Computed values

formula, symmetry, system, method, remark, result, expt.
ordered Mg0.25Zn0.75S0.5Se0.5, "Cm, No. 8", -, DFT (LDA), -, mean atomic volume 21 Å³/atom, -
zinc blende ZnS, "F-43m, No. 216", +2% equibiaxial strain in (111), DFT-HSE06, -, calculated smallest valence-to-conduction band gap at the same k-point 2.685 eV, "unstrained ZnS (sphalerite, F-43m): band gap 3.6 eV (at Γ)"
TiSnS4, "Imma, No. 74", -4.5% equibiaxial strain in (001), PET-OMAD-S (machine-learned potential), -, mean atomic volume 20 Å³/atom, -
ordered Ba0.5Ca0.5TiO3, "Fm-3m, No. 225", +2% equibiaxial strain in (110), PET-OMAD-S (machine-learned potential), -, mean atomic volume 12 Å³/atom, -
K2WAgBr6, "Fm-3m, No. 225", at a pressure of 4 GPa, DFT-PBEsol, -, DOS near EF (about ±0.2 eV) 1.029 states/eV per atom, -
ZrTiO4, P63mc, -, DFT-PBEsol, -, K0 89 GPa, "ZrTiO4 (columbite-type (alpha-PbO2), disordered cations, Pbcn): bulk modulus 144 GPa (ceramic, 300 K, high-pressure x-ray diffraction)"
Ni3SeO6, "R3, No. 146", -, BLYP, not the ground state, maximum atom-resolved spin moment 1.550 Bohr magnetons, -
ordered Cd0.25Hg0.75S, "P3m1, No. 156", -, Stillinger-Weber (force field), without LO-TO splitting, highest optical phonon frequency at Γ 368 cm-1, -